According to an independent-particle absorption spectrum (r2SCAN, shifted to HSE06's gap), trigonal In$_{3}$SnPSe$_{3}$ (P3m1, no. 156) has an independent-particle electronic dielectric constant of 9.18 and a computed absorption onset offset E$_{onset}$ − E$_{g}$ of 0.09 eV.

According to DD-r2SCANH with spin-orbit coupling, orthorhombic SrBiO$_{2}$Br (Cmcm, no. 63) has a lowest direct band-to-band transition energy minus band gap in DD-r2SCANH of 0.17 eV.

At the HSE06 level, monoclinic Cs$_{2}$Ra$_{2}$SnTe (P2$_{1}$/m, no. 11) shows a computed smallest direct gap of 0.44 eV.

According to PBEsol, orthorhombic K$_{4}$P$_{3}$ (Cmcm, no. 63) has an average linear CTE at room temperature from full quasi-harmonic PBEsol calculations of 31.0 10⁻⁶/K, a fraction of the positive thermal expansion canceled by negative-Grüneisen modes at room temperature (PBEsol) of 14 % and an isentropic temperature-pressure coefficient (PBEsol, 300 K) of 16.5 K/GPa.

According to r2SCAN+rVV10, hexagonal Y2O2S (P-3m1) has a magnetic moment per atom of 0.00 μ_B/atom.

In experiments on SnWO4 (β (cubic), P213), the band gap is 2.7 eV (direct, approximate). At the HSE06 level, SnWO4 (Cc) shows a computed band gap of 3.33 eV.

According to HSE06, rhombohedral RbUCl$_{6}$ (R-3, no. 148) has a computed band gap of 3.73 eV.

According to r2SCAN, rhombohedral LaAlO$_{3}$ has a highest hole effective mass in any crystal direction of 1.91 m0, a separation ΔE between the top valence band and the next lower band at the hole band edge of 0.96 eV, a closest approach in energy of the next band to the lowest conduction band in the vicinity of the CBM of 0.00 eV, a minimum splitting between the top two valence bands near the VBM of 0.01 eV, a splitting between the spin-up and spin-down conduction band minima of 0.00 eV and an energy separation between the VBM and the opposite-spin valence band edge of 0.00 eV.

According to HSE06, tetragonal SrMgPF (P4/nmm, no. 129) has a computed band gap of 2.47 eV.

At the HSE06 level, monoclinic Cs$_{2}$SiTe$_{3}$ (C2/m, no. 12) shows a computed band gap of 1.84 eV.

At the HSE06 level, trigonal Pd$_{3}$P$_{2}$S$_{8}$ (P-3m1, no. 164) shows a computed smallest direct gap of 2.80 eV.

According to optB86b-vdW, orthorhombic Tl$_{4}$Hg$_{3}$F$_{4}$ (Pmm2, no. 25) has a ρ of 9.22 g/cm³ and an energy above the lowest-energy combination of other phases of 35 meV per atom.

Experiment gives HgI2 (phase not stated) a hole mass of 1.55 m_e (along c, polaron mass, at 5 K or lower, cyclotron resonance). According to a calculation of effective masses (r2SCAN on HSE06+D3's structure, without spin-orbit coupling), orthorhombic HgI$_{2}$ (Pnma, no. 62) has a m$_{h}$* along the lightest direction of 1.01 m0, a highest hole effective mass in any crystal direction of 8.88 m0, a separation ΔE between the top valence band and the next lower band at the hole band edge of 0.09 eV, a closest approach in energy of the next band to the lowest conduction band in the vicinity of the CBM of 0.17 eV and a minimum splitting between the top two valence bands near the VBM of 0.00 eV.

At the r2SCAN level, orthorhombic ZrTiN (Cmmm, no. 65) shows a magnetic moment per atom of 0.00 μ_B/atom.

Measurements on SrRu2O6 (P-31m) find a band gap of 0.4 eV (single crystal, 10 K, Ru L3 RIXS). At the r2SCAN level, SrRu2O6 (P-31m) shows a computed smallest direct gap of 1.19 eV.

At the r2SCAN level, cubic LiRaF$_{3}$ (Pm-3m, no. 221) (temperature: 300) shows a four-phonon scattering rate of heat-carrying phonons normalized to their total rate at room temperature (Boltzmann equation, r2SCAN functional) of 10 % and a thermal-conductivity-weighted median phonon mean free path at room temperature from r2SCAN BTE calculations of 12.1 nm.

At the r2SCAN level, orthorhombic MgZn$_{2}$P$_{2}$ (Pmn2$_{1}$, no. 31) shows a magnetic moment per atom of 0.00 μ_B/atom.

According to r2SCAN, of the electrons alone, at long wavelengths, monoclinic HgGaF$_{4}$ (P2/m, no. 10) has a refractive index of 1.633 and a birefringence δ of 0.258.

According to PBEsol, orthorhombic SrCaPt (Pnma, no. 62) (wavelength: 633, thickness: 10) has an average C$_{abs}$/V of a small sphere in water (λ = 400–700 nm) of 30.8 μm² per μm³, an average C$_{abs}$/V of a small sphere in water (λ = 700–1350 nm) of 5.2 μm² per μm³ and an imaginary part of the interband dielectric function averaged over 800–2500 nm of 32.9.

According to r2SCAN, rhombohedral Th$_{2}$CP (R-3m, no. 166) has a ρ of 9.44 g/cm³, an energy above the lowest-energy combination of other phases of -5 meV per atom, an energy of cohesion of 6.80 eV per atom and a N(E$_{F}$) of 0.41 per eV per atom.

According to r2SCAN, half-Heusler LuPdBi (F-43m, no. 216) has a width of the hyperbolic energy window of 0.00 eV, a chroma √(a*² + b*²) of 3, a color coordinate L* of 73, a redness (a*) of 0.00, a b* of -3 and a solar absorptance α$_{s}$ (flat surface) of 55 %.

According to anisotropic Eliashberg theory in PBEsol, tetragonal HfHg (P4/nmm, no. 129) has a T$_{c}$ (aniso. Eliashberg) of 4.2 K.

At the r2SCAN+D4, averaged at 300 K level, orthorhombic Bi$_{2}$O$_{2}$S (Pnnm, no. 58) shows a direction-averaged hole mass of 1.01 m0.

At the r2SCAN+rVV10 level, Hg4BClF3 (Pm) shows a plasma energy (minimum over polarisation directions) of 0.20 eV, a solar absorptance α$_{s}$ (flat surface) of 55 %, a −ε$_{1}$/ε$_{2}$ at 633 nm of 0.35 and a reflectivity at 633 nm of 43 %.

According to r2SCAN, CaAg2Tl (Pmma) has a magnetic moment per atom of 0.00 μ_B/atom.

According to r2SCAN+U, Li2NiUO4 (Imm2) has a ρ of 7.24 g/cm³ and an energy above the lowest-energy combination of other phases of 188 meV per atom.

According to r2SCAN, CuS (Cm) has a magnetic moment per atom of 0.00 μ_B/atom.

Experiment gives WO3 (P21/c) a static permittivity of 300. According to r2SCAN, monoclinic WO$_{3}$ (Cc, no. 9) has a static k value of 32.4.

According to r2SCAN+rVV10, Mg3P2 (R-3c) has a static k value of 13.5.

At the r2SCAN+rVV10 level, orthorhombic Tl$_{2}$CaF$_{4}$ (Pbca, no. 61) shows a ρ of 6.60 g/cm³, an energy above the lowest-energy combination of other phases of 64 meV per atom and an energy of cohesion of 4.35 eV per atom.

As measured, InBr (Cmcm) has a smallest direct gap of 2.33 eV (2 K, polarised reflection). As measured, InBr (orthorhombic, Cmcm) has a density of 4.96 g/cm³. At the HSE06+D3 level, tetragonal InBr (I4$_{1}$/amd, no. 141) shows a computed smallest direct gap of 1.58 eV and a ρ of 5.26 g/cm³.

According to r2SCAN+rVV10, trigonal LiLaPo$_{2}$ (P-3m1, no. 164) has a formation enthalpy of -1.32 eV per atom.